CsTe2O6 (space group R-3m, rhombohedral) by DFT-HSE06 => calculated smallest direct gap 1.53 eV; vs measured: band gap = 1.36 eV (powder, diffuse reflectance)
HgRaTeS (space group Cmc2_1, orthorhombic) by DFT-HSE06 => calculated smallest direct gap 1.36 eV
BaPbZr2O6 (space group R3) by DFT-HSE06 => calculated smallest direct gap 5.08 eV, ρ 7.05 g/cm^3, E_hull (compound itself excluded from the hull) 26 meV per atom
ZnMgK2P2 (space group Pmmn, orthorhombic) by DFT-HSE06 => calculated smallest direct gap 1.61 eV, ρ 2.43 g/cm^3, E_hull (compound itself excluded from the hull) 88 meV per atom
AgHgNO3 (space group Cm) by HSE06+D3 => calculated smallest direct gap 1.88 eV, ρ 6.62 g/cm^3, E_hull (compound itself excluded from the hull) 120 meV per atom
Pt2AgSe3 (space group P-3m1, trigonal) by DFT-HSE06 => calculated smallest direct gap 0.67 eV
ZrCs2O3 (space group Cmcm, orthorhombic) by DFT-HSE06 => calculated smallest direct gap 5.41 eV, ρ 5.13 g/cm^3, E_hull (compound itself excluded from the hull) -57 meV per atom; vs measured: density = 5.2 g/cm³ (orthorhombic, theoretical (X-ray) density)
TiNa2S3 (space group Imm2, orthorhombic) by r²SCAN+rVV10 => calculated smallest direct gap 1.65 eV
Ba2CaTeO6 (space group Fm-3m) by DFT-r2SCAN => calculated smallest direct gap 4.20 eV
WLiCsO4 (space group P6_3, hexagonal) by DFT-HSE06 => calculated smallest direct gap 6.23 eV, ρ 4.44 g/cm^3
TlC2O2 (space group C2/m, monoclinic) by DFT-r2SCAN => calculated smallest direct gap 2.44 eV
Nb2AcKO7 (space group Cc, monoclinic) by DFT-r2SCAN => calculated smallest direct gap 3.04 eV
BaGeF6 (space group R-3m, rhombohedral) by DFT-r2SCAN => calculated smallest direct gap 7.06 eV
CoSBr (space group Pmmn, orthorhombic) by DFT-HSE06 => calculated smallest direct gap 1.30 eV
BaGa2SnSe6 (space group P1), no spin by DFT-r2SCAN => calculated smallest direct gap 1.92 eV; vs measured: BaGa2SnSe6 (trigonal, R3): band gap = 1.95 eV
CdSbS3 (space group P-1, triclinic) by DFT-HSE06 => calculated smallest direct gap 2.02 eV
thortveitite (Sc2Si2O7) by DFT-HSE06 => calculated smallest direct gap 6.58 eV
SnNa4Se4 (space group P-42_1c, tetragonal) by DFT-HSE06 => calculated smallest direct gap 2.48 eV
PtHgS2 (space group P2_1/c, monoclinic) by DFT-HSE06 => calculated smallest direct gap 2.32 eV, ρ 8.95 g/cm^3, E_hull (compound itself excluded from the hull) 28 meV per atom
HfNI (space group R-3m) by DFT-HSE06 => calculated smallest direct gap 2.95 eV
HfLuKSe4 (space group P2/m, monoclinic) by DFT-HSE06 => calculated smallest direct gap 1.94 eV
AgYTe2 (space group P-3m1, trigonal) by DFT-HSE06 => calculated smallest direct gap 1.83 eV
BeBC3N3 (space group R3m, rhombohedral) by DFT-HSE06 => calculated smallest direct gap 3.39 eV
MgF2 (space group Pa-3, cubic) by DFT-HSE06 => calculated smallest direct gap 9.39 eV; vs measured: MgF2 (P42/mnm): band gap = 12.4 eV (reflectance)